Calculated properties

Ho₂CuSn₂Sb₂ in Amm2, orthorhombic, non-spin-polarized by r2SCAN+rVV10 (remark: 4f levels left out) → calculated band gap 0.00 eV
ThB2P2O10 in P2/c, no spin by r2SCAN → theoretical density 3.80 g/cm^3, cohesive energy per atom 6.37 eV atom⁻¹
PtCuSb in F-43m, cubic by isotropic Eliashberg theory in r2SCAN → superconducting Tc within the isotropic approximation to Eliashberg theory 3.2 K
Lu₂RhPd in Fm-3m, cubic by r2SCAN → atomic volume 19.2 Å³ per atom
KSrPt2P2 in P-3m1 by r2SCAN+rVV10 → heat of formation -0.90 eV atom⁻¹
HgICl in Pmc2₁, orthorhombic by r2SCAN+D4 → net magnetization 0.00 μB per atom
BaCuSn2 in Cmcm by r2SCAN → heat of formation -0.50 eV atom⁻¹
LaSe2 in P21/c by r2SCAN → theoretical density 6.23 g/cm^3, E_compound − E_competing phases -7 meV atom⁻¹, cohesive energy per atom 5.02 eV atom⁻¹
InTe in C2/m, monoclinic by an optimally tuned hybrid with spin-orbit coupling → calculated band gap 1.03 eV; vs measured: InTe (tetragonal TlSe-type, I4/mcm): band gap 0.4 eV (77 K, scanning tunnelling spectroscopy)
TiTc₂Ge in Fm-3m, cubic by r2SCAN → net magnetization 0.05 μB per atom
NaAlS₂ in I4/mcm, tetragonal by r2SCAN (remark: without LO-TO splitting) → top zone-centre optical mode 500 cm-1
Ge₃SbTe₄I in P3m1, trigonal by r2SCAN+rVV10 → theoretical density 5.96 g/cm^3, cohesive energy per atom 3.03 eV atom⁻¹
BeGeF6 in R-3 by r2SCAN → net magnetization 0.00 μB per atom
ordered InTe₀.₅Se₀.₅ in R-3m, rhombohedral by r2SCAN, from the optical spectrum → ωp,intra 6.23 eV
Ru₃Be in P4/mmm, tetragonal by r2SCAN → heat of formation -0.07 eV atom⁻¹
LiGa in P4/mmm, tetragonal by r2SCAN → ρ(300 K) for 8 nm × 8 nm wire from r2SCAN 14.8 uOhm cm